Computed values

Crystal; Space group; Case; Functional; Remark; Result; observed
ordered Mg0.5Zn0.5Te; R3m, #160; -; DFT (PBEsol); -; volume 31 Å³/atom; -
YPt2Si2; I4/mmm; -; MACE-MPA-0 (machine-learned potential); -; volume 17 Å³/atom; -
KLaZr2O6; I-42m; -; MACE-MPA-0 (machine-learned potential); -; volume 14 Å³/atom; -
MoZrSi; P-62m, #189; under an applied pressure of 3 GPa; PET-MAD-S 1.6 (machine-learned potential); -; volume 17 Å³/atom; -
gold monoiodide; P42/ncm, #138; +3% (001) biaxial strain; DFT-LDA; -; "energy relative to the unstrained cell 6.119 meV/atom; mean in-plane stress, positive in tension 1.016 GPa"; -
Zn2MgO3; P3m1, #156; -; r²SCANh; -; computed band gap 2.6 eV; Zn2MgO3 (alloy, P63mc): band gap 3.99 eV (film, optical transmission)
Pb2TiNbO6; P4/mmm; at 2.5 GPa; rev-vdW-DF2; -; volume 13 Å³/atom; -
ordered Ga0.5Al0.5P; Cm, #8; -; DFT-LDA; -; volume 20 Å³/atom; -
CoMnSb2As2; Pm, #6; under an applied pressure of 16 GPa; DFT (PBE); -; "longest distance from Mn to its first shell of neighbours 2.516 Å; change in volume -13.79 %"; -
CdSnSeTe; P4/mmm, #123; in the SnGeSeTe lattice; LAK; -; "density of states within about 0.2 eV of the Fermi level 0.158 states/eV per atom; mean Fermi velocity 7.669 10⁵ m/s"; -
GeHfO4; P21/m; +1.5% uniaxial strain along [100]; DFT (PBEsol); doubtful: the cell may not be fully relaxed; volume 18 Å³/atom; unstrained GeHfO4 (I41/a): volume 10.34 Å³/atom (diffraction)
Au; Fm-3m; -; DFT (PBEsol); -; "elastic constant C44 36.70 GPa; Poisson's ratio (Hill average) 0.433; longitudinal speed of sound in a polycrystal 3.295 km/s; transverse speed of sound in a polycrystal 1.133 km/s; elastic Debye temperature 149.3 K"; C44 42 GPa (fcc), Poisson's ratio 0.42, longitudinal speed of sound 3.281 km/s (298 K), transverse speed of sound 1.2 km/s (polycrystal, 295 K), Debye temperature 170 K (3-layer polytype, calorimetric, Debye curve fitted where Cm = half of 3R)